First-principles data

| Compound | Space group | System | Theory | Remark | Result | experiment |
|---|---|---|---|---|---|---|
| trigonal Mg₂Cd₄Se₃Te₃ | P3m1, No. 156 | -1.6% uniaxial strain parallel to [112̄0] | r²SCAN | doubtful: the differences between the cells may be largely numerical noise or rounding | hole mass (harmonic mean over directions) 0.336 m_e | - |
| tetragonal TaSiAs | P4/nmm, No. 129 | under biaxial strain of -0.5% in the (001) plane | r²SCAN | - | volume 16.0 Å³ per atom | unstrained TaSiAs (P4/nmm): volume = 16.03 Å³/atom (diffraction) |
| delta-HfN | - | +2.25% biaxial strain parallel to (001), zero out-of-plane strain | MACE-MPA-0 (machine-learned potential) | without LO-TO splitting | top optical phonon 380 cm⁻¹ | - |
| rhombohedral ordered Mg₀.₅Cd₀.₅Si₀.₅Ge₀.₅O₃ | R3, No. 146 | - | r²SCAN | - | hole mass (harmonic mean over directions) 2.097 m_e | - |